{"compound": "lutetium sodium gallium sulfide LuNa2GaS4", "space_group": "I-4", "system": "on the lattice of LuAg2GaS4", "method": "DFT (r2SCAN)", "calculated electronic band gap [eV]": 3.4}
{"compound": "MoWSiN", "space_group": "Pmm2", "method": "hybrid DFT (HSE06)", "calculated electronic band gap [eV]": 0.0}
{"compound": "vanadium tantalum oxide VTaO5", "space_group": "C2/c", "method": "rSCAN", "remark": "doubtful: it includes the strain energy of another functional's geometry", "formation energy from the elements [eV atom⁻¹]": -2.8}
{"compound": "potassium lithium platinum oxide K2Li2PtO4", "space_group": "C2/m", "system": "+1% uniaxial strain along [001], other dimensions held", "method": "DFT-PBEsol", "lowest optical-branch frequency at the BZ center (negative for an imaginary mode) [cm⁻¹]": 82.13}
{"compound": "double perovskite NbScBa2O6", "space_group": "Fm-3m", "system": "at 8 GPa", "method": "DFT-PBEsol", "remark": "without LO-TO splitting", "top zone-centre optical mode [cm⁻¹]": 845}
{"compound": "Au-Ni-Ga compound Au2NiGa", "space_group": "P4/mmm", "method": "PBEsol+SOC", "density of states N(E) averaged over approximately E_F ± 0.2 eV [states/eV per atom]": 0.477}
{"compound": "Ga2BP3", "space_group": "Cmc2_1", "method": "DFT-PBEsol", "direction-averaged hole mass m_h (harmonic mean) [mₑ]": 0.295, "Hill shear modulus [GPa]": 72.79, "Hill-averaged Young's modulus [GPa]": 177.8, "highest Gamma-point phonon wavenumber of the calculated cell [cm⁻¹]": 702.8, "energy relative to the composition-weighted average of GaP and BP in their P63mc forms [meV/atom]": 78.63, "ν_H": 0.222}
{"compound": "Na2TlPO4", "space_group": "Imm2", "method": "DD-r2SCANH", "calculated electronic band gap [eV]": 6.2}
{"compound": "CuIn2", "space_group": "I4/mcm", "system": "on the lattice of AuIn2", "method": "sX-LDA", "density of states N(E) averaged over approximately E_F ± 0.2 eV [states/eV per atom]": 0.312}
{"compound": "Cd6SeS3Te2", "space_group": "C2", "system": "+1.2% shear strain between [100] and [010]", "method": "PET-OMAD-S+D3(BJ) (machine-learned potential)", "lowest optical-branch frequency at the BZ center (negative for an imaginary mode) [cm⁻¹]": 29.40}
{"compound": "L12 Fe3Ge", "system": "+1.6% biaxial strain in the (001) plane", "method": "hybrid DFT (HSE06)", "lowest optical-branch frequency at the BZ center (negative for an imaginary mode) [cm⁻¹]": 181.5}
{"compound": "W-Ru compound WRu2", "space_group": "P6_3/mmc", "method": "hybrid DFT (HSE06)", "density of states N(E) averaged over approximately E_F ± 0.2 eV [states/eV per atom]": 0.725}
{"compound": "Zn2Cd4Te5Se", "space_group": "Cm", "method": "hybrid DFT (HSE06)", "volume [Å³ per atom]": 32}
{"compound": "TlAgGeBr6", "space_group": "P312", "method": "r2SCAN+SOC", "formation energy from the elements [eV atom⁻¹]": -0.7}
{"compound": "GaTaO4", "space_group": "Cmmm", "system": "+2% uniaxial strain along [100]", "method": "DD-r2SCANH", "calculated minimum direct band gap [eV]": 4.050}
{"compound": "indium(III) phosphide", "space_group": "Fm-3m", "system": "on the lattice of ScP", "method": "TM", "density of states N(E) averaged over approximately E_F ± 0.2 eV [states/eV per atom]": 0.450, "mean carrier speed at the Fermi energy [10⁵ m/s]": 7.358}
{"compound": "BiFr4AsSb4", "space_group": "Fmm2", "method": "DFT (r2SCAN)", "density [g/cm³]": 5.378, "mean nearest-neighbour distance [Å]": 3.231, "a-axis length [Å]": 10.34, "lattice parameter b [Å]": 11.57, "cell parameter along the c axis [Å]": 17.17, "mean radius of the first coordination shell around the antimony site [Å]": 2.713}
{"compound": "TaIrRhZn", "space_group": "I-4m2", "system": "-0.75% uniaxial strain along [001]", "method": "LAK", "calculated electronic band gap [eV]": 0.0}
{"compound": "Zn4STe3", "space_group": "P3m1", "method": "DFT (LDA)", "calculated minimum direct band gap [eV]": 0.341}
{"compound": "potassium lead tin arsenide K2PbSnAs2", "space_group": "P3m1", "method": "DFT-PBEsol", "volume [Å³ per atom]": 32}
{"compound": "tantalum ruthenium nitride TaRuN2", "space_group": "P321", "method": "DFT-PBEsol", "remark": "without LO-TO splitting", "top zone-centre optical mode [cm⁻¹]": 660}
{"compound": "Cu-Zn-Ga compound Cu6ZnGa", "space_group": "P-6m2", "method": "r2SCAN+SOC", "volume [Å³ per atom]": 12}
{"compound": "wurtzite beryllia", "system": "+2% uniaxial strain along [1-100]", "experimental value": "unstrained BeO (wurtzite, P63mc): band gap 10.6 eV", "method": "GW (G₀W₀@HSE06)", "calculated minimum direct band gap [eV]": 11.04}
{"compound": "strontium silver silicide SrAgSi", "space_group": "P6_3/mmc", "method": "DFT (r2SCAN)", "density of states N(E) averaged over approximately E_F ± 0.2 eV [states/eV per atom]": 0.794}